First-principles data

Compound & Space group & System & lab value & Functional & Remark & Result \\
\hline
tetragonal HfGeO4 & P-4m2 & - & - & DFT-PBE & - & electron effective mass 0.24 m0 \\
monoclinic tin molybdenum oxide (SnMoO5) & P2_1/m & - & - & rev-vdW-DF2 & - & minimum first-shell distance around Mo 1.690 Å; longest center-to-vertex distance in the Mo coordination polyhedron 2.025 Å \\
trigonal intermetallic FeCoCu & P3m1 & - & - & MACE-MPA-0 (machine-learned potential) & - & single-crystal elastic constant C44 50.40 GPa; Poisson's ratio (Voigt–Reuss–Hill average) 0.336; longitudinal sound velocity vl (polycrystalline) 5.109 km s⁻¹; polycrystalline shear wave velocity 2.537 km s⁻¹; Debye temperature from elastic constants 373.3 K \\
ilmenite-type MgSnO3 & R-3 & -0.75% uniaxial strain along [0001] & - & DFT-PBEsol & - & mean ε_trans 0.156 % \\
trigonal cesium platinum carbide (Cs2PtC2) & P-3m1 & (10-10) biaxial strain, ε = -2.25% & - & DFT-r2SCAN & - & electron effective mass 0.28 m0 \\
CaCu5-type ThIr5 & - & - & - & DFT-r2SCAN & doubtful: it includes the strain energy of another functional's geometry & enthalpy of formation -0.45 eV per atom \\
tetragonal Ge2ZrTiO6 & I4mm & - & - & DFT-PBEsol & - & ρ 4.793 g/cm³; avg. NN distance rNN 1.949 Å; lattice parameter a 5.392 Å; lattice constant c 9.062 Å; mean distance d_avg of the 8 nearest atoms from the Ge site 2.542 Å \\
tetragonal PbTiO3 & P4mm & +1% biaxial strain in the (001) plane & unstrained PbTiO3 (tetragonal perovskite, P4mm): highest zone-centre phonon = 626.8 cm⁻¹ (ceramic, 300 K, unpolarised Raman) & DFT-PBE & without LO-TO splitting & maximum zone-center phonon frequency (no LO-TO splitting) 745 cm⁻¹ \\
trigonal Hg2Sb2Te5 & P3m1 & P3m1 ordering, 29% unlike pairs & - & DFT-r2SCAN & doubtful: it includes the strain energy of another functional's geometry & enthalpy of formation -0.05 eV per atom \\
Hg2PBr & R3m & - & - & PET-MAD-S 1.6 (machine-learned potential) & - & enthalpy of formation -0.18 eV per atom \\
zinc blende GaN & - & - & band gap = 3.3 eV (cubic) & PBE0 & - & calculated lowest direct bandgap 3.632 eV \\
trigonal intermetallic WCo2 & P-3m1 & - & - & PW91 & doubtful & net magnetization 0.24 μB per atom \\
tetragonal ordered HgS0.2Te0.8 & I4/mmm & - & - & PET-MAD-S 1.6 (machine-learned potential) & without LO-TO splitting & maximum zone-center phonon frequency (no LO-TO splitting) 187 cm⁻¹ \\
monoclinic HfTiSi2O8 & Pm & (001) biaxial strain, ε = -2% & - & DFT-PBE & - & longest center-to-vertex distance in the Ti coordination polyhedron 2.042 Å; perpendicular strain ε⊥ along the (001) normal 2.011 % \\
hexagonal HfSiC2 & P6_3mc & +1.5% [11-20] uniaxial strain & - & HSE06@PBE & - & calculated band gap 1.96 eV \\
cubic intermetallic Mg2TlGa & F-43m & - & - & PET-OMat-S (machine-learned potential) & without LO-TO splitting & maximum zone-center phonon frequency (no LO-TO splitting) 192 cm⁻¹ \\
VSiC2 & P63mc & - & - & PET-OMat-S (machine-learned potential) & - & G_VRH 84.07 GPa; polycrystalline Young's modulus (Hill) 220.3 GPa; single-crystal elastic constant C11 340.8 GPa; single-crystal elastic constant C12 123.9 GPa; single-crystal elastic constant C13 109.3 GPa; single-crystal elastic constant C33 377.0 GPa \\
tetragonal CsO2 & I4/mmm & +1% biaxial strain in the (001) plane & - & DFT (LDA) & - & density of states N(E) averaged over approximately EF ± 0.2 eV 2.093 states/eV per atom; avg. Fermi velocity vF 1.071 10⁵ m/s; total energy per atom referenced to zero strain 1.038 meV/atom; average of the two in-plane principal stresses (tension taken as positive) 0.747 GPa \\
LiSbSe2 & I41/amd & -1.5% biaxial strain in the (100) plane & - & DFT-PBE & - & calculated band gap 0.00 eV \\
hexagonal LaBr3 & - & - & band gap = 5.9 eV & HSE06@PBE & - & calculated band gap 5.39 eV \\
GeSc2Te4 & - & freestanding sheet, in-plane strain: +1.2%, biaxial & - & DFT (LDA) & doubtful & work function φ 5.17 eV \\
hexagonal CdS & - & - & band gap = 2.5 eV (298 K) & GW (G0W0@PBE) & - & calculated band gap 2.04 eV \\
Ba3ZrTi2O9 & Pmm2 & - & - & HSEsol & - & calculated band gap 3.54 eV \\
orthorhombic palladium nickel silicide (PdNiSi2) & Pmc2_1 & - & - & DFT-PBEsol & - & lattice parameter a 3.376 Å; b 5.839 Å; lattice constant c 5.346 Å; ρ 6.974 g/cm³; avg. NN distance rNN 2.326 Å; minimum first-shell distance around Si 2.303 Å \\
hexagonal niobium molybdenum nitride (NbMoN2) & P-6m2 & - & - & optB88-vdW & - & mean atomic volume 10.7 Å^3/atom \\
WSSe & - & sheet, +3% uniaxial strain in its plane, at right angles to a shortest lattice vector & - & PET-OMat-S (machine-learned potential) & - & lowest q = 0 optical phonon frequency ν_opt (minus sign if imaginary) 105.7 cm⁻¹ \\
rhombohedral PbSiCSn & R3m & at 4.5 GPa & - & rev-vdW-DF2 & - & ΔV/V -6.156 % \\
Hg3S2Se & P3m1 & - & - & PBE+D3(BJ) & doubtful: it includes the strain energy of another functional's geometry & enthalpy of formation -0.20 eV per atom \\
monoclinic HgSCl & P2_1/m & - & - & PBE+D3(BJ) & - & mean atomic volume 25.1 Å^3/atom \\
AgBiPCl & - & sheet, -1% biaxial strain in its plane & - & rSCAN & - & total energy per atom referenced to zero strain 1.440 meV/atom; avg. in-plane σ2D (tension > 0) -0.579 N/m \\
rhombohedral B4NPAs2 & R3m & - & - & MACE-MPA-0 (machine-learned potential) & - & mean atomic volume 11.5 Å^3/atom \\
HfSSe & - & freestanding sheet & - & DFT-r2SCAN & - & valence band maximum below the vacuum level 6.20 eV \\